alpha-V2O5, at p = 0.5 GPa by r²SCAN+D3(BJ)-ATM → calculated E_gap 2.09 eV; vs measured: V2O5 (orthorhombic Pmmn) at ambient pressure: optical gap = 2.11 eV (powder, 300 K, UV-vis diffuse reflectance)
HgZn7Te8 (space group No. 6), biaxially strained by +1.5% in the (010) plane by PBE0@PBE → calculated E_gap 2.16 eV
SiO2 (space group No. 180), +1.5% strain applied along the [1-100] axis by GLLB-SC → calculated E_gap 9.78 eV; vs measured: unstrained SiO2 (amorphous, fused silica): band gap = 9.0 eV (298 K)
Co (space group Fm-3m) by vdW-DF-cx → calculated E_gap 0.00 eV; vs measured: band gap = 0 eV (A1, metallic, no gap)
In2AlN3 (space group I-4m2) by HSE06@PBE → calculated E_gap 1.47 eV
Bi2FeAlO6 (space group No. 146), under +4.5% shear between [1-100] and [0001] by hybrid DFT (HSE06) (remark: doubtful: the step to a band edge, which was taken from another method's bands, may not hold here) → calculated E_gap 3.18 eV
ZnSiS3 (space group No. 9) by DFT (PBE) → calculated E_gap 2.56 eV
Ga2SeS (space group P-6m2) by PBE+D3(BJ) → calculated E_gap 1.09 eV
Ge2Bi2Te5 (space group Cm) by hybrid DFT (HSE06) → calculated E_gap 0.39 eV
LiCaLaHf3O9 (space group No. 156) by HSE06@PBE → calculated E_gap 5.73 eV
CsAgF2 (space group R-3m) by PBE0 → calculated E_gap 4.62 eV
In3AlGaAs5 (space group No. 8) by PBE+D4 → calculated E_gap 0.15 eV
Bi2Sb2SeTe5, two-dimensional (2D) nanosheet, uniaxially strained by +3% along a shortest lattice vector by DFT (PBEsol) → calculated E_gap 0.52 eV
NiGe (space group No. 221) by DFT (LDA) → calculated E_gap 0.00 eV
In5GaP6 (space group No. 115) by SCAN → calculated E_gap 1.00 eV
TeSMo2O12 (space group I4mm) by DFT (PBE) → calculated E_gap 1.08 eV